Calculated properties

According to GFN1-xTB (tight binding), ordered Si0.5Ge0.375Sn0.125 (space group Cm) ((001) plane strained biaxially by -3%) (remark: without LO-TO splitting) has a highest-frequency Γ mode without LO–TO splitting of 494 cm^-1.
According to r2SCAN meta-GGA, GaInSc2O6 (space group P-3m1) (remark: without LO-TO splitting) has a highest-frequency Γ mode without LO–TO splitting of 668 cm^-1.
At the GGA-PBEsol level, B2 InPd (uniaxially strained by -1.6% along [110]) (remark: without LO-TO splitting) shows a highest-frequency Γ mode without LO–TO splitting of 153 cm^-1.
According to HISS+SOC, chalcopyrite copper gallium ditelluride (uniaxially strained by +3% along [100]) (remark: without LO-TO splitting) has a highest-frequency Γ mode without LO–TO splitting of 214 cm^-1.
At the GGA-PBEsol level, GaCdZr6 (space group Pm-3) (remark: without LO-TO splitting) shows a highest-frequency Γ mode without LO–TO splitting of 249 cm^-1.
According to GGA-PBEsol, Al2Ni3Si (space group P4/mmm) (remark: without LO-TO splitting) has a highest-frequency Γ mode without LO–TO splitting of 359 cm^-1.
At the GGA-PBEsol level, MgS (space group R3m) (remark: without LO-TO splitting) shows a highest-frequency Γ mode without LO–TO splitting of 369 cm^-1. Experimentally, MgS (Fm-3m) has a highest zone-centre phonon of 240 cm⁻¹ (infrared spectroscopy).
At the HSE06 hybrid DFT level, CdZn4Se2Te3 (space group R3m) (-1% uniaxial strain along [1-100]) (remark: without LO-TO splitting) shows a highest-frequency Γ mode without LO–TO splitting of 224 cm^-1.
According to GGA-PBEsol, CuAgAuPd (space group I-4m2) (remark: without LO-TO splitting) has a highest-frequency Γ mode without LO–TO splitting of 210 cm^-1.
According to r2SCAN meta-GGA, BeCdSSe (space group Pmn21) ((001) plane strained biaxially by +2.4%) (remark: without LO-TO splitting) has a highest-frequency Γ mode without LO–TO splitting of 535 cm^-1.
At the PET-OMAD-S (machine-learned potential) level, Zr4AgAl3 (space group Pmmm) (remark: without LO-TO splitting) shows a highest-frequency Γ mode without LO–TO splitting of 283 cm^-1.
According to HSE06 hybrid DFT, GaAlNSb (space group P3m1) (remark: without LO-TO splitting) has a highest-frequency Γ mode without LO–TO splitting of 757 cm^-1.